| crystal | symmetry | system | functional | remark | result | lab value |
|---|---|---|---|---|---|---|
| IrPS | P213 | - | derived from HSE06, and from the study of doping limits (r2SCAN, against HSE06's band edges) | - | energy difference between the n-type and p-type doping limits 2.52 eV | - |
| HfTa2C2 | Immm | interstitial Cu | DFT (r2SCAN) | - | binding energy of a single interstitial Cu atom -1.99 eV; ΔV on adding one Cu atom 10.7 Å3; total magnetic moment of the cell with one extra Cu atom relative to the pristine cell 0.00 μ_B | - |
| pyrochlore Yb2Ti2O7 | - | - | DFT (r2SCAN) | - | formation energy -3.44 eV atom⁻¹ | - |
| MoGe | P213 | - | DFT (r2SCAN) | - | formation energy -0.07 eV atom⁻¹ | - |
| Na2Si2O5 | Pbcn | - | DFT (r2SCAN) | - | crystal density 2.46 g/cm³; energy relative to competing phases 7 meV atom⁻¹; cohesive energy (E_coh) 5.58 eV atom⁻¹ | density = 2.48 g/cm³ (α, high-temperature orthorhombic) |
| MgAlAsTe | R3m | - | r2SCAN+rVV10 | - | net magnetization 0.00 μB/atom | - |
| ZnGaAsS | Pca21 | (120) surface, against: water | r2SCAN+rVV10 | - | IE (semilocal DFT) 5.61 eV; electron affinity (semilocal DFT) 3.61 eV | - |
| XeNO3F | P21/c | - | r2SCAN+rVV10 | - | depth of the hole polaron level 1.81 eV; self-trapping energy of the hole polaron 0.766 eV | - |
| Zr3CTe | Pnma | - | r2SCAN+rVV10 | - | incompressibility 150 GPa | - |
| AlGeO3 | P-31m | compare: mixture | RPBE against the same mixture relaxed again | - | RPBE reaction energy for formation from the competing phases -23 meV atom⁻¹ | - |
| Ag8Al7NbO16 | P-3m1 | - | DFT (r2SCAN) | - | V/N 11.5 Å³/atom | - |
| Er2Cr2C3 | C2/m | (001) surface | DFT (r2SCAN) | - | work function φ 2.58 eV | - |
| ZrWMo | Imma | (101) surface plane | DFT (r2SCAN) | - | work function φ 3.03 eV | - |
| PrTiGe | P4/nmm | - | DFT (r2SCAN) | 4f moments left out | net magnetization 0.00 μB/atom | - |
| La31Cr | Pm-3m | - | DFT (PBEsol) | - | incompressibility 28 GPa | - |
| Mg2Te3O8 | C2/c | - | DFT (r2SCAN) | - | self-trapping energy of the hole polaron 0.73 eV; depth of the hole polaron level 1.98 eV | - |
| Bi5Ta3O15 | Pnc2 | (100) surface | r2SCAN+rVV10 | a learned potential puts a cut that couldn't be used 0.24 J/m² lower; the crystal distorts in a learned potential | electron affinity (semilocal DFT) 1.94 eV; IE (semilocal DFT) 3.79 eV | - |
| rhombohedral Bi2Te3 | - | - | r2SCAN+D4 | - | shear modulus G 17 GPa; tensile modulus 42 GPa | shear modulus = 18 GPa (polycrystal, 300 K, resonant ultrasound), Young's modulus = 47 GPa (polycrystal, 300 K, resonant ultrasound) |
| PuCuAl | Imma | (121) surface | DFT (r2SCAN) | - | energy of oxygen adsorption with the regularized-restored SCAN (r²SCAN) functional -2.63 eV | - |
| Na2MgGeO4 | Pc | - | DFT (r2SCAN) | - | crystal density 3.22 g/cm³; energy relative to competing phases -6 meV atom⁻¹; cohesive energy (E_coh) 4.60 eV atom⁻¹ | - |
| Zr2Ga3 | Fdd2 | (120) surface plane | DFT (PBEsol) | - | E_surf 1.78 J m⁻² | - |
| CsAuSe2 | P4/mbm | neutral vacancy on the Se sublattice (VSe) | DFT (r2SCAN) | - | ΔM_tot per vacancy 0.00 μ_B | - |
| Gd3Y5O12 | P1 | Be interstitial (Be_i) | DFT (r2SCAN) | - | ΔV on adding one Be atom 10.7 Å3; total magnetic moment of the cell with one extra Be atom relative to the pristine cell 2 μ_B | - |
| Sr2Ca(PO4)2 | R-3m | - | DFT (r2SCAN) | - | crystal density 4.18 g/cm³; energy relative to competing phases 14 meV atom⁻¹; cohesive energy (E_coh) 5.85 eV atom⁻¹ | - |
| IrB | P-6m2 | (10-10) surface plane | DFT (PBEsol) | - | E_surf 2.21 J m⁻² | - |
| Ga2SiSe | I-42d | - | DFT (r2SCAN) | - | net magnetization 0.00 μB/atom | - |
| BaMgO2 | P3121 | - | an estimate of Ce³⁺'s light (r2SCAN+U ΔSCF and a learned potential's force constants) | - | estimated ΔE_Stokes(Ce³⁺) 0.38 eV; est. emission FWHM per band (Ce³⁺ doublet, 300 K) 250 meV | - |
| Ta3Ga2N | P4132 | face: (1 1 0) | DFT (r2SCAN) | - | minimum surface energy among terminations of the (110) plane 1.48 J m⁻²; work function of the most stable (110) termination 4.66 eV | - |
| Cd5TeSe4 | R3m | - | r2SCAN+rVV10 | - | V/N 29.6 Å³/atom | - |
| LaIrGe3 | I4mm | - | DFT (r2SCAN) | - | V/N 20.0 Å³/atom | - |
| WMo | Fd-3m | copper dissolved at low concentration | DFT (r2SCAN) | - | ΔH_sol(Cu) 1.32 eV; enthalpy of dissolution per Cu atom at saturation 1.32 eV; relaxation volume of the Cu solute -2.9 Å3; excess of the dissolution enthalpy at saturation over its element-referenced value 0.00 eV | - |
| TaNb3Se2 | C2/m | - | DFT (r2SCAN) | - | crystal density 9.13 g/cm³; energy relative to competing phases 11 meV atom⁻¹; cohesive energy (E_coh) 5.99 eV atom⁻¹; D(E_F) 0.50 per eV per atom | - |